DFT results

Crystal & Symmetry & System & Theory & Remark & Result & lab value \\
\hline
TiAgGa2 & Fm-3m & - & DFT (PBE) & - & magnetic moment 0.23 μB/atom & - \\
Co2Si6Zr & I4/mmm, no. 139 & - & DFT (PBE) & - & formation energy -0.42 eV/atom & - \\
rutile-type CaBr2 & P42/mnm & - & GLLB-SC & - & electron effective mass 0.37 m_e & - \\
In2Al2P3As & Pm & - & MACE-MPA-0 (machine-learned potential) & - & formation energy -0.37 eV/atom & - \\
GePd2Pt2Si3 & Pm, no. 6 & - & PET-OMat-S (machine-learned potential) & - & shear modulus (Hill average) 59.50 GPa; Young's modulus (Hill average) 157.4 GPa; Poisson's ratio (Hill average) 0.323; longitudinal speed of sound in a polycrystal 4.746 km/s; transverse speed of sound in a polycrystal 2.428 km/s; elastic Debye temperature 323.9 K & - \\
ordered HfSe0.75S1.25 & Cm, no. 8 & ordering with Cm symmetry, 58% of pairs unlike & PBEsol+D3(BJ) & doubtful: the gap is so narrow that the bands may be crossed or inverted & calculated band gap 0.10 eV & - \\
Ge4Hf2NbTa & Pmmm, no. 47 & - & r2SCAN meta-GGA & - & calculated band gap 0.00 eV & - \\
B3N2P & Imm2 & -0.8% uniaxial strain along [100] & GFN1-xTB (tight binding) & - & energy relative to the unstrained cell 0.857 meV/atom; uniaxial stress, positive in tension -4.444 GPa & - \\
Nb2O6SnSr & P4/mmm, no. 123 & - & DFT (PBEsol) & - & volume 13.0 Å³/atom & - \\
Ba2O6TiZr & P4/mmm, no. 123 & - & revTPSS & - & hole mass (harmonic mean over directions) 1.211 m_e & - \\
Li2NbO6Ta & R3, no. 146 & at p = 4 GPa & DFT (PBEsol) & without LO-TO splitting & highest zone-center phonon 904 cm-1 & - \\
Au2Ga & I4/mmm, no. 139 & - & r2SCAN meta-GGA & - & formation energy -0.07 eV/atom & - \\
MoSe5Te3W3 & P3m1, no. 156 & +4.5% [11-20]/[0001] shear strain & rev-vdW-DF2 & - & calculated band gap 0.59 eV & - \\
ClCsI2Pb & P4/mmm, no. 123 & - & HSE06@PBE & - & calculated smallest direct gap 1.988 eV & - \\
Ga4N2PAs & Pm & - & DFT (PBEsol) & - & density of states within about 0.2 eV of the Fermi level 0.108 states/eV per atom & - \\
ordered Mg0.5Zn0.5O & R-3m, no. 166 & -2% strain applied along the [0001] axis & DFT (PBEsol) & - & mean transverse strain 0.502 % & - \\
Al4P3As & Pm & +0.75% biaxial strain in the (100) plane & PET-OMAD-S+D3(BJ) (machine-learned potential) & - & volume 20.7 Å³/atom & - \\
InN4ScY2 & C2/m, no. 12 & - & DFT (PBE) & - & electron effective mass 0.38 m_e & - \\
SbGaS2Te & Imm2 & - & DFT (PBE) & - & lowest optical phonon at the zone centre (negative if imaginary) -137.4 cm⁻¹ & - \\
BrClLi6O2 & P4/mmm, no. 123 & uniaxial [001] strain of +3.6%, laterally clamped & DFT-LDA & - & energy relative to the unstrained cell 4.399 meV/atom; uniaxial stress, positive in tension 3.328 GPa & - \\
Ag6SnZn & Pmm2, no. 25 & at p = 2.5 GPa & PBEsol+SOC & - & density of states within about 0.2 eV of the Fermi level 0.328 states/eV per atom & - \\
ordered TiSi0.5Ge0.5 & C2/m, no. 12 & +1.8% [001]/[010] shear strain & r2SCAN meta-GGA & - & mean distance to the nearest neighbour 2.608 Å; shortest distance from Si to its first shell of neighbours 2.608 Å; longest distance from Si to its first shell of neighbours 2.928 Å & - \\
rock-salt ZnTe & Fm-3m & - & DFT-LDA & - & density of states within about 0.2 eV of the Fermi level 0.462 states/eV per atom; mean Fermi velocity 6.531 10⁵ m/s; shear modulus (Hill average) 27.13 GPa; Young's modulus (Hill average) 72.04 GPa; elastic constant C11 131.8 GPa; elastic constant C12 38.69 GPa & ZnTe (F-43m): shear modulus = 23.5 GPa; ZnTe (zincblende, F-43m): Young's modulus = 64 GPa (isotropic polycrystal average) \\
Ti2NbHfSi4 & Pmm2 & on the lattice of Ti2NbVSi4 & DFT (PBE) & - & density of states within about 0.2 eV of the Fermi level 0.513 states/eV per atom & - \\
MgMo & Pm-3m, no. 221 & constrained to the TiMg lattice & DFT (PBEsol) & doubtful & largest spin moment on one atom 0.816 μB & - \\
Ti2NbVO8 & Pmmm & - & DFT-LDA & - & formation energy -3.20 eV/atom & - \\
MnO2 & P42nm & at 12 GPa & r2SCAN+rVV10 & - & hole mass (harmonic mean over directions) 1.645 m_e; largest spin moment on one atom 2.652 μB & MnO2 (P42/mnm) at ambient pressure: ordered moment = 2.34 μB (for Mn) \\
Ge3HfO8 & Immm, no. 71 & - & DFT (PBE) & - & density 6.844 g/cm³; mean distance to the nearest neighbour 1.929 Å; lattice constant a 6.018 Å; lattice constant b 6.429 Å; lattice constant c 6.577 Å; mean distance from the Ge site to its 6 nearest neighbours 1.943 Å & - \\
double perovskite LiO6ReSr2 & Fm-3m, no. 225 & +3% strain applied along the [111] axis & DFT (PBEsol) & - & calculated smallest direct gap 1.861 eV & - \\
CSe2Ti2 & I4/mmm, no. 139 & constrained to the Ti2CS2 lattice & r2SCAN+rVV10 & - & lowest optical phonon at the zone centre (negative if imaginary) 153.2 cm⁻¹ & - \\
AgCl6Nb & - & 2D slab, constrained to the NaNbCl6 lattice & HSE06@PBE & - & calculated band gap 3.20 eV & - \\
ordered Ga0.875Al0.125P & P-4m2, no. 115 & - & PET-OMat-S (machine-learned potential) & - & formation energy -0.45 eV/atom & - \\